## C2H (R-3m, No. 166)
r²SCAN results
electronic permittivity by r2SCAN: 4.11

## CaAlGeH (P3m1)
HSE results
net moment: 0.00 μB per atom

## Fe3Pt2Ga (Cmmm)
r2SCAN+rVV10 results
net moment: 1.51 μB per atom

## orthorhombic CaBr2
r²SCAN results
electronic permittivity: 3.02
lowest optical vibration: 35 cm⁻¹
top vibration frequency: 257 cm⁻¹

## CaLaO(BO3) (Pmm2, No. 25)
HSE06, on the structure from r2SCAN, of the electrons alone, at long wavelengths results
birefringence in HSE06: 0.121
refractive index in HSE06: 1.781

## Pd2AuH2 (I4/mmm, No. 139)
anisotropic Eliashberg theory in PBEsol results
superconducting temperature by anisotropic Eliashberg theory: 15.6 K

## PdPb2 (Fm-3m)
r2SCAN, for the best-conducting or the mean polarisation results
remark: above a zero of ε1 at 4.10 eV that is too damped to count
energy of the lowest plasmon for the best-conducting or the mean polarisation: 12.17 eV

## ZrSb (P63/mmc, No. 194)
phonons alone in r2SCAN, at 300 K results
mean free path of electrons at 300 K in r2SCAN: 4.7 nm

## Cs2AgI (Fm-3m, No. 225)
r2SCAN+rVV10 results
change of the mean refractive index with pressure: 70.31 10⁻³ per GPa
largest stress-optic coefficient: 2.33 per TPa
largest acousto-optic figure of merit for longitudinal sound: 67.77 10⁻¹⁵ s³/kg
largest Brillouin figure n⁷p²/ρv: 611 10⁻⁹ m² s/kg

## Ag2F (I4/mmm)
r2SCAN+rVV10 results
volume: 14.3 Å³ per atom
measured: Ag2F (P-3m1): volume = 14.56 Å³/atom (diffraction)

## LaMo2Tc2Si2 (Cmmm, No. 65)
r²SCAN results
net moment: 0.00 μB per atom

## NaBaIrH6 (F-43m, No. 216)
r²SCAN results
density: 5.04 g/cm³
energy above competing phases: -28 meV/atom
cohesive energy: 3.32 eV/atom

## CsIO3 (Pmn21, No. 31)
r2SCAN+rVV10 results
largest Brillouin figure n⁷p²/ρv: 854.3 10⁻⁹ m² s/kg
change of the mean refractive index with pressure: 37.91 10⁻³ per GPa
largest stress-optic coefficient: 46.2 per TPa
largest acousto-optic figure of merit for longitudinal sound: 104.87 10⁻¹⁵ s³/kg

## LiCrS2 (R3m, No. 160)
r²SCAN results
energy of formation: -1.25 eV per atom

## LiWO3(OH)·H2O (P21, No. 4)
r2SCAN+rVV10 results
density: 4.88 g/cm³
energy above competing phases: 23 meV/atom
cohesive energy: 4.91 eV/atom

## LiPdGaGe (Pbam, No. 55), wavelength: 800, thickness: 10
r²SCAN results
share of sunlight that a flat surface absorbs: 33 %
transmittance of daylight through a film 10 nm thick: 21 %
width of the hyperbolic range of photon energy: 0.00 eV
contrast of the reflectance between polarisations at 800 nm: 4 points

## BaF (P4/nmm, No. 129)
vdW-DF3-opt2 results
energy of formation: -2.95 eV per atom

## AgBiHgI6 (R3, No. 146)
DD-r2SCANH with spin-orbit coupling results
computed band gap: 2.07 eV

## ScAl3 (I4/mmm, No. 139)
r²SCAN results
logarithmic mean energy of the phonons that couple: 26.1 meV
product of λ and the phonons' mean square energy in r2SCAN: 251 meV²

## LuAgTe2 (P3m1)
HSE results
computed least direct gap: 2.50 eV

## SrRhSi (P213, No. 198)
r²SCAN results
energy of formation: -0.78 eV per atom

## KBa2SbO (P4/mmm, No. 123)
G0W0 with spin-orbit coupling results
computed band gap: 1.05 eV

## LiMnBr3 (R-3, No. 148)
r2SCAN+U results
remark: or more
electron mass in the heaviest direction: 50 mₑ
hole mass in the heaviest direction: 50 mₑ

## LaAgAl4Ge2 (R-3m, No. 166)
phonons alone in PBEsol, at 300 K results
mean free path of electrons at 300 K: 14.0 nm